PET-OMat-S (machine-learned potential) run on tetragonal ZrTiMn₂Co₂ [P4̄m2, #115], 2/2 superlattice finished: shear modulus (VRH average) = 59.99 GPa, VRH Young's modulus = 158.2 GPa, Voigt-Reuss-Hill Poisson ratio ν_VRH = 0.318, longitudinal sound velocity vl (polycrystalline) = 5.457 km/s, aggregate shear-wave velocity VS = 2.818 km/s, ΘD (elastic) = 395.1 K
MVS run on tetragonal Nd₂CdHg [P4/mmm, #123], 1/1 superlattice finished: magnetic moment = 1.95 Bohr magnetons per atom
DFT (PBEsol) run on orthorhombic AgCu [Cmmm, #65] finished: a = 5.659 Å, b-axis lattice constant = 14.21 Å, c = 2.797 Å, density ρ = 10.13 g cm⁻³, ⟨dNN⟩ = 2.570 Å, average distance d_avg from Cu to the 11 nearest atoms = 2.633 Å; vs expt.: AgCu (amorphous): density 9.75 g/cm³ (metallic glass)
r²SCAN+D3(BJ) run on Ta2S [P4/nmm] finished: a = 3.302 Å, c = 9.195 Å, density ρ = 13.05 g cm⁻³, ⟨dNN⟩ = 2.578 Å, average distance d_avg from Ta to the 4 nearest atoms = 2.652 Å
HSE06 hybrid DFT run on tetragonal BaAuP [I4̄m2, #119] (remark: doubtful: it includes the strain energy of another functional's geometry) finished: formation energy from the elements = -0.89 eV/atom
HSE06 hybrid DFT run on cubic HfPdNiZn [F4̄3m, #216] finished: density of states within about 0.4 eV of the Fermi energy = 0.466 states/eV per atom
DFT (PBEsol) run on orthorhombic HfV₂As [Cmcm, #63] finished: computed band gap = 0.00 eV
r2SCAN meta-GGA run on monoclinic CuRu₄ [C2/m, #12] finished: average distance d_avg from Ru to the 12 nearest atoms = 2.659 Å
TASK run on HfInN2 [P4/nmm], 2 + 2 superlattice finished: computed band gap = 0.00 eV
r2SCAN meta-GGA run on trigonal Ag₂AlGaS₄ [P3m1, #156], 2/2 superlattice finished: volume = 18.6 Å³ per atom
PET-OMat-S (machine-learned potential) run on monoclinic Mg₂Zn₂S₂SeTe [Pm, #6], 2/2 superlattice finished: volume = 24.9 Å³ per atom
PET-OMat-S (machine-learned potential) run on orthorhombic Gd₂NiZn₃ [Pmm2, #25] finished: volume = 20.0 Å³ per atom
DFT (PBEsol) run on orthorhombic HfVNi₂Ge₂ [Pmm2, #25], 1/1 superlattice (remark: doubtful: two programs disagree under PBEsol) finished: absorption index k at 589 nm = 2.836
r²SCAN+D3(BJ) run on rock salt GaTe finished: volume = 24.4 Å³ per atom; vs expt.: GaTe (C2/m): volume 29.94 Å³/atom (diffraction)
DFT (PBEsol) run on tetragonal Zn₂VSe₂S₂ [P4̄, #81], 2/2 superlattice finished: magnetic moment = 0.14 Bohr magnetons per atom
MACE-MPA-0 (machine-learned potential) run on tetragonal SrGeN [P4/nmm, #129] finished: c44 = 15.69 GPa, maximum phonon frequency at Γ (simulation cell) = 710.1 1/cm, Voigt-Reuss-Hill Poisson ratio ν_VRH = 0.286, longitudinal sound velocity vl (polycrystalline) = 4.287 km/s, aggregate shear-wave velocity VS = 2.348 km/s, ΘD (elastic) = 291.3 K
rev-vdW-DF2 run on monoclinic Ge₂Po₂TeS [Pm, #6], 1/1 superlattice finished: average distance d_avg from Te to the 2 nearest atoms = 2.765 Å, average distance d_avg from S to the 2 nearest atoms = 2.462 Å
PET-OMAD-S (machine-learned potential) run on tetragonal Y₆Ru₄ZnCd [P4/mmm, #123], 2/2 superlattice finished: formation energy from the elements = -0.35 eV/atom
DFT (PBEsol) run on orthorhombic IrPtSi₂ [Pmc2₁, #26], 3/3 superlattice finished: volume = 14.5 Å³ per atom
r2SCAN meta-GGA run on SrNiPtGe [P2/c], 2 + 2 superlattice finished: density of states within about 0.4 eV of the Fermi energy = 0.486 states/eV per atom
r2SCAN meta-GGA run on monoclinic Y₂Hf₄C₃N₃ [P2/c, #13], 2/2 superlattice finished: average distance d_avg from N to the 6 nearest atoms = 2.359 Å, average distance d_avg from C to the 6 nearest atoms = 2.348 Å
r2SCAN meta-GGA run on trigonal Sr₂MnZnO₂SeS [P3m1, #156], 1/1 superlattice finished: optical absorption threshold at 10 per micron = 3.907 eV, optical reflectivity at a wavelength of 589 nm = 15.66 %, optical constant n at 589 nm = 2.309, absorption index k at 589 nm = 0.043, optical constant n at 193 nm = 2.343, absorption index k at 193 nm = 1.288
HSE06 hybrid DFT run on tetragonal Ga₂BiSb [P4̄m2, #115], 2/2 superlattice finished: computed band gap = 0.00 eV
PET-OMat-S (machine-learned potential) run on hexagonal Cr₂CN [P6̄m2, #187], 1/1 superlattice finished: shear modulus (VRH average) = 217.9 GPa, VRH Young's modulus = 530.2 GPa, maximum phonon frequency at Γ (simulation cell) = 700.8 1/cm, Voigt-Reuss-Hill Poisson ratio ν_VRH = 0.217, longitudinal sound velocity vl (polycrystalline) = 9.599 km/s, aggregate shear-wave velocity VS = 5.772 km/s
WC run on tetragonal PdPtSi [P4/nmm, #129], 1/1 superlattice finished: formation energy from the elements = -0.65 eV/atom
MS1 run on tetragonal LaZnGa₂Ge [I4mm, #107] finished: density of states within about 0.4 eV of the Fermi energy = 0.364 states/eV per atom
revTPSS run on pyrite IrO₂ (remark: doubtful: it includes the strain energy of another functional's geometry) finished: formation energy from the elements = -0.63 eV/atom; vs expt.: IrO2 (P42/mnm): formation enthalpy -58 kcal/mol (298 K)
GW (G0W0 from r²SCAN) run on orthorhombic MgSnO₃ [Cmcm, #63] finished: optical absorption threshold at 10 per micron = 5.398 eV, optical reflectivity at a wavelength of 589 nm = 9.053 %, optical constant n at 589 nm = 1.861, absorption index k at 589 nm = 0.000, optical constant n at 193 nm = 2.107, absorption index k at 193 nm = 0.279
r2SCAN meta-GGA run on triclinic InGaV₂O₈ [P1̄, #2], 2/2 superlattice finished: computed band gap = 2.22 eV
PET-OMat-S (machine-learned potential) run on monoclinic U₂CuNiP₄ [P2₁/m, #11], 2/2 superlattice finished: volume = 16.2 Å³ per atom
SCAN run on Ag₂BrI, 2D form, bilayer, one layer rotated by 180°, I directly above Br finished: computed band gap = 1.55 eV
r2SCAN meta-GGA run on delta-AuSn [P6₃/mmc, #194] finished: c33 = 152.6 GPa, c44 = 25.47 GPa, Voigt-Reuss-Hill Poisson ratio ν_VRH = 0.378, longitudinal sound velocity vl (polycrystalline) = 3.188 km/s, aggregate shear-wave velocity VS = 1.413 km/s, ΘD (elastic) = 166.9 K; vs expt.: Poisson's ratio 0.3 (hexagonal, resonance)